villiaumite (NaF) was studied in PBEsol+D3(BJ), where its calculated largest spacing between adjacent energy levels near the Fermi level equals 6.346 eV and its calculated HOMO-LUMO gap equals 6.346 eV. Experiment gives it a band gap of 11.5 eV.
V2CrFe in P4/mmm was studied in SevenNet-l3i5 (machine-learned potential), where its bulk modulus B<sub>0</sub> equals 135 GPa.
Manganese incorporated on the cobalt sublattice (site 4 of 8) in TaNb<sub>2</sub>Co<sub>8</sub>Ni in Pmm2 (Mn doping level: 12.5%) was studied in LDA (remark: doubtful), where its cell spin magnetic moment equals 1.566 μB.
The (11-20) surface of Hg<sub>2</sub>STe in R3m (8.8 Å thick film) was studied in AM05, where its electron affinity equals 4.12 eV.
ScHf3 in P63/mmc was studied in PET-OMAD-S (machine-learned potential), where its E<sub>f</sub> equals -0.01 eV atom⁻¹.
Within LDA, antimony incorporated on the silicon sublattice in β-Si<sub>3</sub>N<sub>4</sub> (site fraction 1/12) (remark: doubtful: it includes the strain energy of another functional's geometry) is found to have a substitution energy E<sub>sub</sub> of 7.47 eV.
Within PBE, a neutral vacant nitrogen site (next to 4 Hf and 2 Ti) in HfTiN<sub>2</sub> in P4/mmm (supercell size: 32 atoms, reference: pure elements) (remark: doubtful: it includes the strain energy of another functional's geometry) is found to have a formation enthalpy of 3.52 eV.
The (11-20) surface of Li<sub>5</sub>NCl<sub>2</sub> in R-3m (7.2 Å thick film) was studied in r2SCAN, where its γ<sub>surf</sub> equals 0.51 J/m2.
A neutral vacant silicon site in GdRuPdSi<sub>2</sub> in I-4m2 (supercell size: 25 atoms, reference: pure elements) was studied in PBE, where its formation enthalpy equals 3.04 eV.
Tl<sub>2</sub>VCS in P-6m2 was studied in PBE, where its E<sub>f</sub> equals 0.28 eV atom⁻¹.
Within PBEsol, cobalt incorporated on the aluminum sublattice in AlNbO<sub>4</sub> in Pnc2 (site fraction 1/4) is found to have a unit-cell parameter a of 4.828 Å, a b-axis length of 4.599 Å, a lattice parameter c of 5.417 Å, an average bond length at the dopant site (6 nearest neighbors) of 1.919 Å and a relative change in mean atomic volume of -0.412 %.
A 2D sheet of H<sub>4</sub>MgCdO<sub>4</sub> in C2/m (1 monolayer) was studied in r²SCAN+D3(BJ), where its thickness t measured between outermost atomic centres equals 4.130 Å, its unit-cell parameter a equals 3.271 Å and its b-axis length equals 5.823 Å.
Within PBE, the neutral nitrogen self-interstitial in beta-Ge<sub>3</sub>N<sub>4</sub> in P6<sub>3</sub>/m (28-atom simulation cell) is found to have a calculated largest spacing between adjacent energy levels near the Fermi level of 0.410 eV and a calculated HOMO-LUMO gap of 0.410 eV.
Li2TaNbO6 in Fm-3m was studied in PBE (remark: doubtful: it includes the strain energy of another functional's geometry), where its E<sub>f</sub> equals -2.53 eV atom⁻¹.
A neutral vacant zirconium site in rock-salt ZrN in Fm-3m (N-rich limit, 54-atom supercell) was studied in PBEsol (remark: doubtful), where its formation enthalpy equals -0.32 eV.
Within PET-OMat-S (machine-learned potential), the neutral selenium self-interstitial in Cd<sub>10</sub>SSe<sub>9</sub> in P1 (supercell size: 40 atoms, reference: pure elements) is found to have a formation enthalpy of 1.45 eV.
Within PET-OMat-S+D3(BJ) (machine-learned potential), a sheet of In2S3 in R-3m (1 layer) is found to have a cleavage energy E<sub>cl</sub> of 0.34 J/m2.
Within LDA, silver incorporated on the nickel sublattice (next to 2 Al, 6 Ni and 6 Si) in CoNi<sub>4</sub>Al<sub>2</sub>Si<sub>3</sub> in Amm2 (Ag doping level: 25%) is found to have a DOS near E<sub>F</sub> (about ±0.4 eV) of 0.458 states/eV per atom.
The (11-20) surface of Zn<sub>2</sub>SSe in R3m (7.8 Å thick film) was studied in PET-OMat-S (machine-learned potential), where its γ<sub>surf</sub> equals 0.32 J/m2.
Within PBEsol, a neutral vacant molybdenum site in TaMoC<sub>2</sub> in P-6m2 (supercell size: 36 atoms, reference: pure elements) is found to have a formation enthalpy of 6.18 eV.
SrLi in Pm-3m was studied in PBEsol, where its average volume per atom equals 36.8 Å3/atom.
Within PBEsol, the (11-20) surface of VCoNiSi<sub>3</sub> in R3m (7.6 Å thick film) is found to have a γ<sub>surf</sub> of 2.27 J/m2.
The (11-20) surface of ScTaC2 in R-3m (4.8 Å film) was studied in PBE, where its mean nearest-neighbour distance equals 2.171 Å, its slab thickness between the outermost nuclei equals 3.184 Å and its min. internuclear distance equals 2.122 Å.
Within AM05, the (010) surface of CrFeTe2 in Imm2 (11.4 Å film) is found to have a net magnetization of 1.69 Bohr magnetons per atom.